perovskite F<sub>3</sub>KMg (space group Pm-3m), [001]–[110] shear strain: +2.25%
functional: r²SCAN
remark: without LO-TO splitting
maximum zone-center phonon frequency (no LO-TO splitting): 488 1/cm
lab value: unstrained F3KMg (Pm-3m): highest zone-centre phonon = 456.7 cm⁻¹ (single crystal, infrared reflectivity at room temperature)

Hg-Cu compound Hg<sub>5</sub>Cu (space group P4/mmm)
functional: GGA-PBEsol
remark: without LO-TO splitting
maximum zone-center phonon frequency (no LO-TO splitting): 138 1/cm

indium gallium aluminum arsenide (In<sub>2</sub>Ga<sub>2</sub>AlAs<sub>5</sub>) (space group I-4m2), using the In<sub>2</sub>Ga<sub>2</sub>AlSb<sub>5</sub> cell parameters
functional: PET-OMAD-S (machine-learned potential)
remark: without LO-TO splitting
maximum zone-center phonon frequency (no LO-TO splitting): 288 1/cm

beryllium cadmium zinc selenide (Be<sub>2</sub>CdZnSe<sub>4</sub>) (space group P3m1)
functional: GGA-PBEsol
remark: without LO-TO splitting
maximum zone-center phonon frequency (no LO-TO splitting): 536 1/cm

Ti-Cu-Al compound TiCuAl<sub>6</sub> (space group Cmmm)
functional: GGA-PBEsol
remark: without LO-TO splitting
maximum zone-center phonon frequency (no LO-TO splitting): 344 1/cm

Mn-Rh-Pt-Zn compound MnRhPtZn (space group F-43m)
functional: HSE06
remark: without LO-TO splitting
maximum zone-center phonon frequency (no LO-TO splitting): 235 1/cm

magnesium mercury beryllium telluride (MgHgBe<sub>2</sub>Te<sub>4</sub>) (space group P3m1), using the CdHgBe<sub>2</sub>Te<sub>4</sub> cell parameters
functional: PET-MAD-S 1.6 (machine-learned potential)
remark: without LO-TO splitting
maximum zone-center phonon frequency (no LO-TO splitting): 471 1/cm

BaCo2Ge2 (space group I4/mmm)
functional: r²SCAN
remark: without LO-TO splitting
maximum zone-center phonon frequency (no LO-TO splitting): 302 1/cm